Computed values

At the DFT (r2SCAN) level, GaCr5Se8 (F-43m) shows a modulus of elasticity in shear of 31.9 GPa, an E of 84.0 GPa, a lateral contraction ratio ν of 0.32, a ρ_calc of 5.34 g/cc, a hydrostatic bulk modulus of 75.7 GPa and a universal anisotropy of 0.21.
At the r2SCAN+U level, rhombohedral ScWF6 (#148) shows an abs(m_spin) on W (SOC) of 1.50 Bohr magnetons.
At the DFT (r2SCAN) level, tetragonal V4WRu (#123) shows a mean atomic volume of 13.6 Å³/atom.
At the DFT (r2SCAN) level, Ti5Co (P63/mmc) shows a ⟨q_Bader⟩(Ti) of 0.45 e and a ⟨q_Bader⟩(Co) of -2.18 e.
At the r2SCAN+rVV10 level, monoclinic CuPuBr5 (#15) shows a formation energy from the elements of -1.20 eV per atom.
According to r2SCAN+rVV10, monoclinic Nb2PdSe4S2 (#12) has an ε′(633 nm) of 14 and an imaginary relative permittivity (2nk) at 633 nm of 8.4.
At the DFT (r2SCAN) level, Ta3W2Cr (Cmmm) shows an orbital-resolved DOS at EF for Ta 5d (eV⁻¹ per Ta atom) of 0.47, an orbital-resolved DOS at EF for W 5d (eV⁻¹ per W atom) of 0.64 and an orbital-resolved DOS at EF for Cr 3d (eV⁻¹ per Cr atom) of 1.06.
According to hybrid DFT (HSE06), sarcopside-type cobalt phosphate has a max abs(m) in Co atomic spheres of 2.64 Bohr magnetons. In the lab, Co3(PO4)2 (P21/c) shows an ordered moment of 3.77 μB (single crystal, for Co, 4.2 K, single-crystal neutron diffraction).
At the DFT (r2SCAN) level, orthorhombic Zr5Sn2Si2 (#64) shows a ⟨q_Bader⟩(Zr) of 1.26 e, a ⟨q_Bader⟩(Sn) of -1.42 e and a ⟨q_Bader⟩(Si) of -1.73 e.
According to hybrid DFT (HSE06), tetragonal iron indium selenide (#121) has a calculated direct band gap of 1.84 eV.
According to DFT (r2SCAN), rhombohedral Zr2MoAl3 (#166) has an EFG Vzz (Zr) of 6.37 ×10²¹ V/m², an EFG asymmetry (Zr) of 0.00, an abs(CQ) for Zr of 27.1 MHz, a highest Zr NQR frequency of 8.13 MHz, an EFG Vzz (Mo) of 6.08 ×10²¹ V/m² and an EFG asymmetry (Mo) of 0.00.
According to r2SCAN+U, triclinic KFeAs2O7 (#2) has an electron density-of-states effective mass of 13 mₑ, a Nc at 300 K of 1.2e+21 cm⁻³, a ΔE to next CB (same spin) of 0.00 eV, an energy distance to the bottom of the conduction band of opposite spin of 0.10 eV, an effective hole mass of 18 mₑ and a density of states effective mass of holes of 11 mₑ.
At the r2SCAN+rVV10 level, triclinic MgAl2TeSe3 (#1) shows an incompressibility of 38 GPa.
According to DFT (r2SCAN), hexagonal EuTl3 (#194) has a bare plasma frequency ωpl of 4.20 eV, a vF,rms of 5.44 ×10⁵ m/s, a product of resistivity and mean free path of 16.6 ×10⁻¹⁶ Ω m², a lowest plasma frequency ωp of 3.99 eV, a max. plasma freq. of 4.58 eV and a ρλ product along the best axis of 13.2 ×10⁻¹⁶ Ω m².
At the DFT (r2SCAN) level, trigonal BaSrPd2P2 (#164) shows an optical absorption per unit volume of a small spherical particle in water between 400 and 700 nm of 34 μm²/μm³ and an optical absorption per unit volume of a small spherical particle in water between 700 and 1350 nm of 5.3 μm²/μm³.
At the DFT (r2SCAN) level, Eu3WO6Cl3 (P63/m) shows a net magnetization of 0.00 μ_B/atom.